DFT results

## nickel chromate in Cmcm, +0.5% [100] uniaxial strain
r²SCAN results
total magnetic moment per atom: 0.33 μ_B/atom

## IrAl5Cu in P-6m2, +1.5% biaxial strain in the (0001) plane
GGA-PBE results
mean atomic volume: 15.5 Å3/atom

## YAgSe₂ in P2₁2₁2₁
GGA-PBEsol results
effective mass of electrons: 1.08 m_e

## PbZrO2Se in P4/mmm, at 6 GPa
GGA-PBEsol results
effective mass of electrons: 0.12 m_e

## Co₃Fe in Pm3̄m
GGA-PBE results
total magnetic moment per atom: 1.80 μ_B/atom

## GaB3As2Sb2 in P3m1, at 4 GPa
GGA-PBEsol results
a: 3.619 Å
lattice parameter c: 12.15 Å
calculated density: 5.969 g/cm³
average nearest-neighbor distance: 2.151 Å
shortest Ga–X distance (X in the first shell): 2.336 Å
longest Ga bond length in the first coordination shell: 2.578 Å

## ordered Mg₀.₅Zn₀.₅O in Cm, +1.5% isotropic strain within the (001) plane
GGA-PBEsol results
energy relative to the unstrained structure: 2.811 meV per atom
mean in-plane normal stress in the tension-positive convention: 2.609 GPa

## BaTiSi3O9 in P-6c2, +1% biaxial strain in the (10-10) plane, other dimensions held
r²SCANh results
computed energy gap: 4.57 eV

## Cu4SnP4 in P-43m
PBE+D3(BJ) results
N(E) within ~0.2 eV of EF: 0.481 states/eV per atom

## LiIn₂ in P3̄m1
r²SCAN results
mean atomic volume: 22.7 Å3/atom

## β-cristobalite-type germanium dioxide in I4̄2d
GGA-PBEsol results
mean atomic volume: 16.1 Å3/atom
experiment: GeO2 (P42/mnm): volume 9.26 Å³/atom (diffraction)

## SnHg3Se3Te in Pm
PET-OMat-S (machine-learned potential) results
remark: doubtful: it includes the strain energy of another functional's geometry
E_form: -0.12 eV per atom

## PbAl2ZrO6 in R32
LAK results
computed minimum direct energy gap: 3.211 eV

## LuAl₃O₆ in R3̄
SevenNet-l3i5+D3(BJ) (machine-learned potential) results
remark: without LO-TO splitting
highest-frequency Γ mode without LO–TO splitting: 782 cm⁻¹

## TaWC₂ in P3̄m1
r²SCAN results
remark: without LO-TO splitting
highest-frequency Γ mode without LO–TO splitting: 658 cm⁻¹

## Lu₂ZnS₄ in Fd3̄m
PBEsol+D3(BJ) results
E_form: -1.83 eV per atom

## BaGeO2S in P4/mmm
MACE-MPA-0 (machine-learned potential) results
E_form: -1.54 eV per atom

## cubic aluminum phosphide, -1.2% isotropic strain within the (110) plane
GW (G₀W₀@PBE) results
computed energy gap: 2.25 eV
experiment: unstrained AlP (F-43m): band gap 2.45 eV (300 K)

## Sc3Y2Al3N8 in Cm, -0.8% biaxial strain in the (010) plane
r²SCAN results
computed energy gap: 1.24 eV

## cotunnite-type lead bromide in Pnma
HSE results
computed energy gap: 4.06 eV
experiment: band gap 4.1 eV (8 K, two-photon excitation spectroscopy)

## C54 titanium digermanide
GGA-PBE results
ΔE (vs. Immm phase): -148.7 meV per atom

## L12 Ni₃Pt in Pm3̄m
GGA-PBEsol results
C44: 142.3 GPa
max. atomic spin moment ms: 0.679 Bohr magnetons

## In3GaAlP5 in Imm2, +3.6% shear strain between [100] and [010]
LAK results
effective mass of electrons: 0.19 m_e

## ordered Mg₁.₅Cd₁.₅Sb₂ in P4̄2m
GGA-PBEsol results
remark: without LO-TO splitting
highest-frequency Γ mode without LO–TO splitting: 258 cm⁻¹

## niobium phosphide in Fm3̄m
PET-MAD-S 1.6 (machine-learned potential) results
remark: without LO-TO splitting
highest-frequency Γ mode without LO–TO splitting: 279 cm⁻¹
experiment: NbP (non-centrosymmetric body-centred tetragonal (NbAs type), I41md): highest zone-centre phonon 389.2 cm⁻¹ (single crystal, 300 K, polarized micro-Raman)

## TiVO₄ in P4̄2₁m, -3% [110] uniaxial strain
GGA-PBEsol results
computed energy gap: 0.00 eV

## Co₃Ir in Pmm2, +3% isotropic strain within the (001) plane
r²SCAN results
N(E) within ~0.2 eV of EF: 0.867 states/eV per atom
spin polarization ratio near the Fermi energy: -57.81 %
max. atomic spin moment ms: 2.113 Bohr magnetons

## Sr₂HfSnO₆ in P4/m, +0.8% [100] uniaxial strain
GGA-PBE results
remark: doubtful
effective mass of electrons: 0.38 m_e

## W2Mo2Ru3Rh in Pm, -1.2% uniaxial strain along [100]
GGA-PBEsol results
mean atomic volume: 14.4 Å3/atom

## barium iron niobate in P4/mmm, P4/mmm-ordered, unlike-pair fraction 67%
r²SCAN results
max. atomic spin moment ms: 4.127 Bohr magnetons
energy measured from that of the P4/mmm ordering with an unlike-pair fraction of 33%: -11.87 meV per atom

## tetragonal tungsten trioxide in P4/nmm, +1.5% [001] uniaxial strain
PET-OMat-S (machine-learned potential) results
mean atomic volume: 14.5 Å3/atom
experiment: unstrained WO3 (P4/nmm): volume 13.83 Å³/atom (diffraction)

## dhcp palladium
MACE-MPA-0 (machine-learned potential) results
bulk modulus K: 142 GPa
experiment: Pd (Fm-3m): bulk modulus 195.4 GPa (0 K, low-temperature limit)